Task: estimate the BLYP result for awaruite (Ni₃Fe).
Answer: magnetic moment 1.17 μB/atom
Experiment gives it a saturation moment per atom of 1.183 μB (magnetic induction).

Q: What does TM give for CoIr (P3m1)?
A: The density of states within about 0.2 eV of the Fermi level is 1.054 states/eV per atom, the mean Fermi velocity is 3.428 10⁵ m/s, the spin polarisation near the Fermi level is -22.90 % and the largest spin moment on one atom is 1.699 μB.

Q: What does r2SCAN give for Ta₂Ir₅RuGe₄ (I4/mmm) (under biaxial strain of +1.6% in the (001) plane)?
A: The strain normal to the (001) plane is -1.412 %.

Task: estimate the r2SCAN result for VW₄Ge₃ (I4/mcm).
Answer: volume 14.8 Å³/atom